Simulation summary

NiTh4N4 (I4/mmm), compare: mixture
functional: DFT-LDA
DFT-LDA atomic volume: 15.92 Å3/atom
formation energy in the local density approximation: -1.659 eV per atom

InTi3N5 (Cmcm)
functional: r2SCAN meta-GGA
cell volume per atom: 11 Å3/atom

Cu3Ti2TaO8 (P2/m)
functional: r2SCAN meta-GGA
cell volume per atom: 13 Å3/atom

SrMo2O6 (Pmma)
functional: r2SCAN meta-GGA
cell volume per atom: 15 Å3/atom

(102)-oriented Y2Fe3RhGe4 surface (P-4m2), spin-paired calculation
functional: DFT (PBEsol)
surface energy: 1.9 J/m^2

iron orthosilicate (Fe2SiO4) (R3m)
functional: r2SCAN meta-GGA
bulk elastic modulus: 207 GPa
lab value: Fe2SiO4 (γ): bulk modulus 193 GPa (298 K, adiabatic)

NaSr3Nb6W3Te3O36 (P-3m1)
functional: r2SCAN meta-GGA
cell volume per atom: 14 Å3/atom

Ti4Ta3Mn (Im-3m)
functional: r2SCAN meta-GGA
bulk elastic modulus: 132 GPa

α-MnSe (Fm-3m)
functional: r²SCAN+rVV10
maximum on-site magnetic moment: 4.35 Bohr magnetons
net magnetization: 0.00 T
FM stabilisation energy against the most favourable competing order: -100.3 meV per magnetic atom

MnZrF8 (C2)
functional: r²SCAN+U
cell volume per atom: 13 Å3/atom

YNiInO5 (Pbam), spin-paired calculation
functional: r²SCAN+U
computed energy band gap: 1.1 eV

CsIn(AsO4)F (Pna2_1)
functional: HSEsol
computed direct gap E_g^dir: 4.95 eV
theoretical density: 4.96 g/cm^3
formation energy ΔE_cp relative to the most competing phases: -26 meV/atom

CrRu (Pmma)
functional: r2SCAN meta-GGA
bulk elastic modulus: 206 GPa

CrBe3 (Pm-3m)
functional: r2SCAN meta-GGA
net spin moment: 0.0 μB per atom

Li2Hf2RhPtAlSn (R3m)
functional: r2SCAN meta-GGA
theoretical density: 10.58 g/cm^3
formation energy ΔE_cp relative to the most competing phases: -6 meV/atom
cohesive energy: 5.09 eV per atom

Y2FeS5 (P2_1)
functional: r²SCAN+rVV10
formation energy from the elements: -1.6 eV per atom

HoCr2O5 (P-1)
functional: PBEsol+DMFT at 600 K, paramagnetic
remark: 4f moments left out; 4f levels left out
maximum root-mean-square z component of the instantaneous local moment in DMFT: 3.07 Bohr magnetons
maximum persistent local magnetic moment along one axis in the paramagnetic state (DMFT): 2.90 Bohr magnetons
PM-phase electronic gap within DMFT: 0.9 eV

CsSr4YAs4 (Pmn2_1)
functional: r2SCAN meta-GGA
computed energy band gap: 1.1 eV

MgZr(BO3)2 (R-3)
functional: AFQMC on cohesion (against r²SCAN)
cohesive energy correction ΔE_coh from AFQMC: 0.00 eV per atom

YPSe3 (P2_1/c)
functional: r²SCAN+rVV10
theoretical density: 4.77 g/cm^3
formation energy ΔE_cp relative to the most competing phases: 101 meV/atom
cohesive energy: 4.25 eV per atom

CrFeGe (P4/mmm)
functional: r2SCAN meta-GGA
maximum on-site magnetic moment: 2.96 Bohr magnetons
net magnetization: 0.04 T
absolute spin polarisation at the Fermi level: 68 %

(011)-oriented Mn3O2Te surface (Ibam)
functional: r2SCAN meta-GGA
VBM depth below vacuum: 4.8 eV

SrCu4O3 (Cm)
functional: r2SCAN meta-GGA
net spin moment: 0.0 μB per atom

TiGeO2 (P63/mmc)
functional: r²SCAN+U
formation energy from the elements: -2.2 eV per atom

Fe3(OH)9·H2O (R3)
functional: r²SCAN+U+rVV10, by a search for non-collinear orders
total magnetic moment allowing for noncollinear order: 0.00 μB per formula unit

Ge5OSe4 (P2_1/m)
functional: r²SCAN+rVV10
cell volume per atom: 22 Å3/atom

Fe3VO6 (Pna2_1)
functional: r2SCAN meta-GGA
theoretical density: 4.98 g/cm^3
formation energy ΔE_cp relative to the most competing phases: 30 meV/atom
cohesive energy: 5.48 eV per atom

AgTiO3 (Cmmm)
functional: HSE06 hybrid DFT
theoretical density: 5.83 g/cm^3
formation energy ΔE_cp relative to the most competing phases: 175 meV/atom

Sc2O3 (Immm), no spin
functional: r²SCAN+U
cell volume per atom: 13 Å3/atom
lab value: Sc2O3 (Ia-3): volume 11.96 Å³/atom (diffraction)

HfFeP (P-62m)
functional: r2SCAN meta-GGA
formation energy from the elements: -1.0 eV per atom

Cu2RuO4 (P2/m)
functional: r2SCAN meta-GGA
formation energy from the elements: -0.9 eV per atom

Co2NbSi (Pnma)
functional: r2SCAN meta-GGA
theoretical density: 7.92 g/cm^3
formation energy ΔE_cp relative to the most competing phases: 129 meV/atom
cohesive energy: 5.53 eV per atom
DOS at E_F: 0.73 per eV per atom